monoclinic GaAl<sub>2</sub>N<sub>3</sub> in Cm, no. 8, +1.5% (010) biaxial strain by DFT-PBEsol => atomic volume 11.0 A^3/atom
tetragonal MnCoPd<sub>3</sub>Ni<sub>3</sub> in P4mm, no. 99, ε_[001] = -1%, uniaxial by DFT-PBE => atomic volume 13.0 A^3/atom
triclinic Na<sub>2</sub>ZnSnO<sub>4</sub> in P1, no. 1 by DFT-PBEsol => theoretical density 5.287 g/cc, average distance from each atom to its closest neighbor 2.140 angstrom, cell parameter a 6.280 angstrom, b 7.225 angstrom, unit-cell edge length c 7.227 angstrom
CoC<sub>2</sub>N<sub>2</sub>S<sub>2</sub>, two-dimensional structure, +2% in-plane biaxial strain by rSCAN => largest atomic spin magnetic moment 0.846 μB
trigonal CoCuSbP in P3m1, no. 156 by SevenNet-0 (machine-learned potential) => atomic volume 15.7 A^3/atom
monoclinic Al<sub>4</sub>PAs<sub>2</sub>Sb in Pm, no. 6, uniaxially strained by +2.4% along [001], zero transverse strain by DFT-PBEsol => effective mass of electrons 0.22 m0
monoclinic Ge<sub>3</sub>Si<sub>3</sub>N<sub>8</sub> in Pm, no. 6, ε_[100] = -1.5%, uniaxial by HSE06@PBE => calculated band gap E<sub>g</sub> 4.57 eV
rhombohedral K<sub>4</sub>ZnP<sub>2</sub> in R-3m, no. 166, +4.5% (0001) biaxial strain, out-of-plane dimension fixed by DFT-PBEsol (remark: doubtful) => strain energy 16.42 meV/atom
HgZnNCl in P3m1 by PBE+D3(BJ) => heat of formation 0.13 eV per atom
orthorhombic Mg<sub>2</sub>Sb<sub>3</sub>AsO<sub>12</sub> in Cmm2, no. 35 by DFT-PBEsol (remark: without LO-TO splitting) => maximum zone-center phonon frequency (no LO-TO splitting) 776 cm-1
orthorhombic ZrSi<sub>2</sub>O<sub>6</sub> in C222, no. 21, ε_[100] = -1%, uniaxial by optB88-vdW => calculated min. direct gap 5.132 eV
cubic CsW<sub>2</sub>Se<sub>6</sub> in Fd-3m, no. 227 by AM05 => DOS near E<sub>F</sub> (about ±0.4 eV) 0.621 states/eV per atom
monoclinic VCrSe<sub>2</sub> in C2/m, no. 12, +2% (001) biaxial strain, out-of-plane dimension fixed by DFT-PBE => average distance from each atom to its closest neighbor 2.603 angstrom, shortest Se–X distance (X in the first shell) 2.590 angstrom, d<sub>max</sub> from Se to its first coordination shell 2.719 angstrom
trigonal LaSc<sub>2</sub>N<sub>3</sub> in P-3m1, no. 164 by r2SCAN+rVV10+SOC => atomic volume 13.5 A^3/atom
wurtzite BN by vdW-DF-cx => ΔE relative to P63/mmc -99.34 meV/atom
cubic Hf<sub>4</sub>Fe<sub>2</sub>B in Fd-3m, no. 227 by DFT-PBE => net magnetization 0.24 μB per atom
tetragonal Ca<sub>2</sub>ScVO<sub>6</sub> in I4/m, no. 87, -2% (001) biaxial strain by DFT (LDA) (remark: doubtful) => directionally averaged hole effective mass (harmonic mean) 0.657 m0
MoS<sub>2</sub>, two-dimensional structure, uniaxial strain of -0.5% parallel to the shortest primitive vector by DFT (LDA) => strain energy 0.307 meV/atom, uniaxial stress (tension positive) -0.708 N/m
trigonal WMo<sub>3</sub>S<sub>4</sub>Se<sub>4</sub> in P3m1, no. 156, -1% (0001) biaxial strain by PBE+D3(BJ) => directionally averaged hole effective mass (harmonic mean) 1.014 m0, strain energy 3.185 meV/atom, mean in-plane normal stress in the tension-positive convention -2.643 GPa
rhombohedral ZrSi<sub>3</sub>O<sub>8</sub> in R3m, no. 160, external pressure of 0.5 GPa by HSE06@PBE => calculated min. direct gap 6.142 eV
tetragonal MgZnSe<sub>2</sub> in P4/mmm, no. 123, strained +2.25% in shear between [110] and [001] by DFT (LDA) (remark: doubtful) => DOS near E<sub>F</sub> (about ±0.2 eV) 0.163 states/eV per atom
rhombohedral MgCdTe<sub>2</sub> in R3m, no. 160, -0.75% (0001) biaxial strain by GLLB-SC => effective mass of electrons 0.14 m0
cubic Li<sub>2</sub>AuGe in F-43m, no. 216, keeping the Li<sub>2</sub>AuSn lattice by PET-MAD-S 1.6 (machine-learned potential) (remark: without LO-TO splitting) => maximum zone-center phonon frequency (no LO-TO splitting) 312 cm-1
natrite (Na<sub>2</sub>CO<sub>3</sub>), +1.5% (001) biaxial strain by DFT-PBE => calculated band gap E<sub>g</sub> 3.82 eV
AgBiI4 in Imma, +3% shear strain between [100] and [001] by vdW-DF (remark: doubtful) => directionally averaged hole effective mass (harmonic mean) 1.327 m0
rhombohedral Ti<sub>4</sub>NbN<sub>5</sub> in R-3m, no. 166, keeping the Hf<sub>4</sub>NbN<sub>5</sub> lattice by DFT-PBEsol => DOS near E<sub>F</sub> (about ±0.2 eV) 0.501 states/eV per atom
trigonal In<sub>3</sub>GaTe<sub>2</sub>Se<sub>2</sub> in P3m1, no. 156, ε_[1-100] = -3%, uniaxial by r2SCAN+rVV10 => atomic volume 30.8 A^3/atom
cubic Ga<sub>2</sub>PAs in F-43m, no. 216 by PBE0@PBE => calculated band gap E<sub>g</sub> 2.55 eV [experiment: Ga2PAs (alloy, F-43m): band gap 2.0 eV (300 K)]
epsilon-Ti<sub>2</sub>N in P4<sub>2</sub>/mnm, no. 136, -2.4% (001) biaxial strain, out-of-plane dimension fixed by DFT-PBE => DOS near E<sub>F</sub> (about ±0.2 eV) 0.483 states/eV per atom, strain energy 25.16 meV/atom, mean in-plane normal stress in the tension-positive convention -13.44 GPa
cubic Ni in Fm-3m, no. 225 by DFT-PBE => atomic volume 10.9 A^3/atom [experiment: volume 10.94 Å³/atom (293 K, diffraction)]
hexagonal B<sub>2</sub>NAs in P-6m2, no. 187 by rev-vdW-DF2 => atomic volume 13.4 A^3/atom
CdCuCoF6 in P-31c by PBE+U => heat of formation -2.19 eV per atom